Experimentally, As4O6 (Fd-3m) has a volume of 16.97 Å³/atom (295 K, diffraction). Calculations on arsenolite (arsenic trioxide) with r²SCAN+rVV10 yield an average volume per atom of 16.3 Å3/atom.
Calculations on SrAu₂As₄ (Fddd) with r2SCAN yield an average volume per atom of 25.1 Å3/atom.
With r2SCAN, we obtain for ScAsTe (Pnma) an average volume per atom of 24.5 Å3/atom.
Calculations on Pr24Mg7Mo (P4/mmm) with r2SCAN yield an average volume per atom of 32.2 Å3/atom.
Calculations on BaBi₃Fe₃TiO₁₂ (P1) with r2SCAN yield an average volume per atom of 13.4 Å3/atom.
When Bi2TeSe2 (R-3m) is measured, the volume is 29.43 Å³/atom (diffraction). With optB86b-vdW, we obtain for Bi₂TeSe₂ (R3m) an average volume per atom of 30.8 Å3/atom.
Calculations on Zn₂TeO₅ (C2/c) with r2SCAN yield an average volume per atom of 11.2 Å3/atom.
Calculations on Sc16GaGe7Se32 (P-43m) with HSEsol yield an average volume per atom of 24.8 Å3/atom.